First-principles data

1. VW in P-3m1, periodic 3/3 multilayer: HSE12s+SOC calculated band gap 0.00 eV
2. CuBiW2O8 in P1: HSE06 calculated band gap 2.30 eV [lab value: band gap = 1.8 eV (powder, UV-visible absorption)]
3. V4ZnAlC2 in P-6m2: OFR2 calculated band gap 0.00 eV
4. CsBiO2 in C2/c: HSE06 calculated band gap 3.39 eV
5. ordered In0.4Ga0.4Al0.2P in Imm2: evGW0@r2SCAN calculated band gap 2.28 eV
6. ordered Mg0.4Zn0.6Se in R3m: HSE06 calculated band gap 2.65 eV
7. TaWGeSi3 in P4mm: HSE06 calculated band gap 0.00 eV
8. Ti6AuAs2 in P-62m: HSE06 calculated band gap 0.00 eV
9. RbLiGeF6 in P312: evGW@r2SCAN calculated band gap 12.58 eV
10. Ta3W5 in P4/mmm: LDA calculated band gap 0.00 eV
11. WReSSe3 in Pmn2_1: SCAN calculated band gap 0.00 eV
12. Ca3GaO in Pm-3m: r2SCAN calculated band gap 0.00 eV
13. YScInN3 in Imm2, (001)-plane biaxial strain: -1%: WC calculated band gap 1.06 eV
14. CuRh3Al4 in Im-3m: HISS calculated band gap 0.00 eV
15. RbBiOTe in R3m: LDA calculated band gap 1.03 eV
16. Ga3P2Sb in I-4m2, (001)-plane biaxial strain: +0.8%: TASK calculated band gap 1.24 eV [lab value: Ga3P2Sb (alloy, F-43m): band gap = 1.7 eV (film, spectroscopic ellipsometry)]
17. Mo3Si4Ge2 in C2: PBEsol+DMFT calculated band gap 0.00 eV
18. AuSb in P63/mmc: PBEsol calculated band gap 0.00 eV
19. Ba3PtAu2Sb3 in R32, on the lattice of Ba3PtAu2As3: LDA calculated band gap 0.00 eV
20. SrZn2GaGe in Imm2: HSE06 calculated band gap 0.00 eV
21. Sb2OSe2 in C2/m: HISS calculated band gap 1.63 eV
22. Cs2KH6N3 in Cm: HSE06 calculated band gap 3.18 eV
23. Nb2Se in P4/nmm: r2SCAN+D3(BJ) calculated band gap 0.00 eV
24. Zr2Pd2AlSb in I-42d: DSH calculated band gap 0.57 eV